formula, space group, case, theory, remark, result, measured
Pt₆Pd₆S₂₃Cl, "Cm, no. 8", -, r2SCAN+D3(BJ), -, largest atomic spin magnetic moment 0.188 Bohr magnetons, -
SrSiO₃, "Pm3̄m, no. 221", "iridium on the silicon site (Ir_Si), 1 in every 8 substituted", DD-PBE0, "doubtful: differences from other cells or methods may come from unequal k-meshes, smearings or other settings", largest atomic spin magnetic moment 0.632 Bohr magnetons, -
Sr2GdRuO6, P21/c, -, SCAN+rVV10, not the ground state, largest atomic spin magnetic moment 6.842 Bohr magnetons, -
OsAlO₄, "P2₁/c, no. 14", -, HSE, -, largest atomic spin magnetic moment 0.787 Bohr magnetons, -
ScInCrF6, C2, "(100) surface, 5.8 Å film", r2SCAN+rVV10, -, largest atomic spin magnetic moment 3.262 Bohr magnetons, -
elpasolite Cs₂NaTbCl₆, -, -, MGGAC, -, largest atomic spin magnetic moment 5.822 Bohr magnetons, -
K₂H₆CoP₂O₈, "C2/m, no. 12", -, r²SCAN, -, largest atomic spin magnetic moment 2.668 Bohr magnetons, -
Ag₂CrGaF₈, "Cmmm, no. 65", -, r²SCAN, -, largest atomic spin magnetic moment 2.524 Bohr magnetons, -
B1 CeSb, -, -, rMS-RPBEl, -, largest atomic spin magnetic moment 0.798 Bohr magnetons, ordered moment = 2.06 μB (for Ce)
PrAlH6, R-3m, "(11-20) surface, 9.4 Å film", HSE03, -, largest atomic spin magnetic moment 1.892 Bohr magnetons, -
Rh2O3(II)-type Al₂O₃, -, "vanadium on the aluminum site, 12.5% V doping", HSE, doubtful, largest atomic spin magnetic moment 1.617 Bohr magnetons, -
TaFeTe₂, "P3m1, no. 156", -, HSEsol, -, largest atomic spin magnetic moment 1.759 Bohr magnetons, -
MgV₂O₄, "I4₁/amd, no. 141", -, HSE12, not the ground state, largest atomic spin magnetic moment 1.683 Bohr magnetons, "ordered moment = 0.7 μB (for V, neutron diffraction)"
Sr₂CoPtO₆, "I4/m, no. 87", "(100) surface plane, thickness t = 5.2 Å", HISS, -, largest atomic spin magnetic moment 2.322 Bohr magnetons, -
SrV₂O₅, "P2₁/m, no. 11", -, r²SCAN, -, largest atomic spin magnetic moment 0.766 Bohr magnetons, -
Ca3CrN3, Cmcm, "neutral N vacancy (site 2 of 2), 28-atom cell", TASK, "doubtful: differences from other cells or methods may come from unequal k-meshes, smearings or other settings", largest atomic spin magnetic moment 2.816 Bohr magnetons, -
Ba₂FeTaO₆, "Fm3̄m, no. 225", -, rMS-RPBEl, "not the ground state; doubtful: the cells may be in different spin or electronic states, so their differences needn't come from the stated change", largest atomic spin magnetic moment 0.860 Bohr magnetons, -
Cs₄FeO₃, "P1̄, no. 2", -, DFT-LDA, -, largest atomic spin magnetic moment 3.392 Bohr magnetons, -
TiCuAgF₈, "P3m1, no. 156", -, HSE12s, -, largest atomic spin magnetic moment 0.912 Bohr magnetons, -
SrCuNiF6, C2, -, r2SCAN+rVV10, -, largest atomic spin magnetic moment 1.755 Bohr magnetons, -
Ni₇Zn₃, "C2/m, no. 12", -, HSE12s, -, largest atomic spin magnetic moment 0.973 Bohr magnetons, -
LiCrSe₂, "R3̄m, no. 166", "(112̄0) surface plane, thickness t = 7.3 Å", PBEsol+U+SOC, -, largest atomic spin magnetic moment 3.501 Bohr magnetons; magnitude of the largest atomic orbital magnetic moment 0.017 Bohr magnetons, -
Li2UTe3, C2/m, "(010) surface, 12.7 Å film", r²SCAN, -, largest atomic spin magnetic moment 2.319 Bohr magnetons, -
NpRh₂Ge₂, "I4/mmm, no. 139", "(100) surface plane, thickness t = 4.0 Å", DFT-LDA, doubtful: the result may have an error that comes from the set-up or the analysis, largest atomic spin magnetic moment 3.353 Bohr magnetons, -